Computed values

NiRh₇Pd₂ (No. 5) was studied in r2SCAN+rVV10 (remark: doubtful: it includes the strain energy of another functional's geometry), where its mixing energy relative to Rh₄Pd and Ni₄Pd in the Immm structure equals 17.23 meV/atom.
Within rev-vdW-DF2, CuCN₂ (No. 63) is found to have a theoretical energy band gap of 0.00 eV.
Within PBEsol+D3(BJ), Be₂ZnTe₃ (No. 9) is found to have a theoretical Eg^dir of 2.269 eV.
Within r2SCAN+SOC, a neutral V_Cu center (next to 3 Ga and 6 La) in LaCuGa (No. 157) (vs. pure elements, 27 atoms/cell) (remark: doubtful: it includes the strain energy of another functional's geometry) is found to have a ΔEf of 0.09 eV.
Within r2SCAN+SOC, LaThPt₄Si₄ (No. 65) (remark: doubtful: this method may have relaxed the cell to another structure than the given one) is found to have a mixing energy relative to ThPt₂Si₂ and LaPt₂Si₂ in the I4/mmm structure of 1.135 meV/atom.
the TiNb₂N₃ (112̄0) surface (No. 187) (8.7 Å thick) was studied in PBEsol, where its γ_surf equals 3.03 J/m².
CaZnSbH (No. 156) was studied in v2-sregTM, where its theoretical widest band gap in the vicinity of the Fermi level equals 1.119 eV and its theoretical energy gap between occupied and unoccupied states equals 1.119 eV.
Within PBEsol+DMFT, IrRhNi₂ (No. 119) is found to have a max. long-lived d moment (PM state) of 0.150 μB, a highest instantaneous on-site magnetic moment of the d electrons of 1.268 μB and a quasiparticle mass enhancement 1/Z of 1.383.
the InGaAl₂P₄ (100) surface (No. 121) (13.9 Å thick) was studied in optB88-vdW, where its theoretical Eg^dir equals 1.259 eV.
Within r2SCAN+rVV10, a H_O center in 3R-AgAlO₂ (1 of 14 replaced) is found to have an energy of substitution of 5.12 eV.
Within r2SCAN, the Ba₈Au₂P (001) surface (No. 12) (14.8 Å thick) is found to have an average DOS within approximately ±0.2 eV of the Fermi level of 1.126 states/eV per atom.
Within HSE06, Pr₂O₂Te (No. 139) (remark: doubtful) is found to have a theoretical energy band gap of 2.64 eV. Experimentally, Pr2O2Te (I4/mmm) has an optical gap of 2.6 eV (roughly, at an unstated temperature, from a diffuse-reflectance Tauc plot, on a powder).
Within r2SCAN, the Cs₂FeF₆ (112̄0) surface (No. 164) (12.2 Å thick) is found to have a maximum local spin moment of 3.281 μB.
Ni2CuAl (I-4m2) was studied in PBEsol, where its average DOS within approximately ±0.4 eV of the Fermi level equals 0.698 states/eV per atom.
Within HSE06, a neutral Na interstitial in NaSrLaBr6 (P3) (27-atom cell) is found to have a theoretical widest band gap in the vicinity of the Fermi level of 4.703 eV, a theoretical energy gap between occupied and unoccupied states of 0.233 eV, a net spin magnetic moment per cell of 1 μB and a maximum local spin moment of 0.301 μB.
Within PBEsol, a neutral V_Al center (site 2 of 3) in Sr₂MgAu₃Al₄ (No. 115) (30-atom supercell) is found to have an average DOS within approximately ±0.4 eV of the Fermi level of 0.519 states/eV per atom.
Within r2SCAN+SOC, a neutral V_Ba center in BaPtIn₅ (No. 123) (vs. pure elements, 28 atoms/cell) is found to have a ΔEf of 2.14 eV.
Within r2SCAN, the Sc₂CoSi₂ (010) surface (No. 12) (7.8 Å thick) is found to have an average DOS within approximately ±0.2 eV of the Fermi level of 0.802 states/eV per atom.
A neutral Sb_S center (next to 2 Sb and 1 Y) in K₂YSbS₄ (No. 10) (vs. pure elements, 32 atoms/cell) was studied in HSE06 (remark: doubtful: it includes the strain energy of another functional's geometry), where its ΔEf equals 2.95 eV.
the SrCaNi₃ (112̄0) surface (No. 156) (8.0 Å thick) was studied in r2SCAN, where its average DOS within approximately ±0.2 eV of the Fermi level equals 1.103 states/eV per atom.
Within r2SCAN, a Ge_C center (site 3 of 8) in WSiC₂ (No. 160) (dopant: Ge, 12.5%) is found to have an average DOS within approximately ±0.4 eV of the Fermi level of 0.414 states/eV per atom.
the Ru₃RhAl₄ (100) surface (No. 139) (10.5 Å thick) was studied in r2SCAN+D3(BJ), where its γ_surf equals 2.89 J/m².
A neutral Zn_Ag center (14-fold site) in ScAg₈Zn₄ (No. 12) (26-atom supercell) was studied in HSE06, where its average DOS within approximately ±0.4 eV of the Fermi level equals 0.356 states/eV per atom.
Within r2SCAN, a Pt_W center in 2H-WTe₂ (No. 194) (1 of 8 replaced) is found to have a theoretical energy gap between occupied and unoccupied states of 0.000 eV.
Within r2SCAN, Pb₂TiZrO₆ (No. 25) is found to have a theoretical energy band gap of 2.70 eV.
A Pt_Fe center in Cr₆MnFe (No. 123) (1 of 4 replaced) was studied in r2SCAN (remark: doubtful: the cells may be in different spin or electronic states, so their differences needn't come from the stated change), where its lattice parameter along the a axis equals 4.206 Å, its unit-cell parameter c equals 5.946 Å and its atomic volume change ΔΩ/Ω0 equals 2.601 %.
The (010) surface of GeSi5 (P21/m) (5.8 Å film, hydrogen-capped) was studied in r2SCAN, where its theoretical Eg^dir equals 1.729 eV.
Within LDA, Y₅Ru₄Ni (No. 123) (remark: doubtful: it includes the strain energy of another functional's geometry) is found to have an enthalpy of formation of -0.29 eV atom⁻¹.
A neutral V_S center (site 1 of 7) in CdZn₇S₇Se (No. 6) (vs. pure elements, 32 atoms/cell) was studied in MACE-MPA-0+D3(BJ) (machine-learned potential), where its ΔEf equals 4.09 eV.
Within HISS, Ti2Nb2CN3 (P4/mmm) is found to have a theoretical energy band gap of 0.00 eV.
A neutral V_U center in Ba₂CaUO₆ (No. 14) (40-atom supercell) was studied in r2SCAN, where its net spin magnetic moment per cell equals 6 μB and its maximum local spin moment equals 0.855 μB.
A neutral Nᵢ center in Pt₃Ag₄ (No. 146) (28-atom supercell) was studied in HSE06, where its average DOS within approximately ±0.4 eV of the Fermi level equals 0.323 states/eV per atom.